Computed values

compound	symmetry	case	experimental value	functional	remark	result
InNbO4	P2/c	at 2 GPa	InNbO4 (P2/c) at ambient pressure: highest zone-centre phonon 817 cm⁻¹ (powder, Raman spectroscopy)	HSE	without LO-TO splitting	highest-frequency Γ mode without LO–TO splitting 834 cm⁻¹
copper zirconium phosphide (CuZrP2)	P4/nmm	-	-	vdW-DF-cx	-	ΔHf -0.8 eV/atom
Zr4TiZn intermetallic	P4/mmm	-	-	GGA-PBEsol	-	C33 130.7 GPa; C44 45.30 GPa; Drude plasma energy ħω_p averaged over directions 3.752 eV; Drude plasma frequency for light polarized in the basal plane 4.088 eV; c-axis Drude plasma frequency 2.970 eV; product of resistivity and electron mean free path, averaged over directions 11.80 10⁻¹⁶ Ω m²
V2Ru3Zn intermetallic	P4/mmm	-1.6% uniaxial deformation along [001]	-	PET-OMAD-S (machine-learned potential)	-	mean atomic volume 13 Å3/atom
3C-germanium carbide	-	-	-	r²SCAN	-	mass density 5.899 g cm⁻³; ⟨dNN⟩ 1.978 Å; mean bond length at the Ge site for 4-fold coordination 1.978 Å; mean bond length at the C site for 4-fold coordination 1.978 Å
GeSiC	Imm2	-	-	PET-OMat-S (machine-learned potential)	-	mean atomic volume 14 Å3/atom
ordered Ta0.5Nb0.5V2	F-43m	-	-	GGA-PBEsol	-	bulk elastic modulus 206 GPa
Cs2Na2HgAs2	R-3m	-	-	r²SCAN	without LO-TO splitting	highest-frequency Γ mode without LO–TO splitting 238 cm⁻¹
Ca2SbH	P4/nmm	-	-	HSE	doubtful: it includes the strain energy of another functional's geometry	ΔHf -1.0 eV/atom
KAgTe	P63/mmc	-	-	WC	-	calculated direct gap Eg,dir 0.450 eV
wurtzite beryllium monosulfide	P6_3mc	-	BeS (F-43m): band gap 5.5 eV	rMGGAC	-	calculated bandgap energy 4.4 eV
Pb2Cd2S3Se	R-3m	+1.2% shear strain between [1-100] and [0001]	-	PET-MAD-S 1.6 (machine-learned potential)	without LO-TO splitting	highest-frequency Γ mode without LO–TO splitting 256 cm⁻¹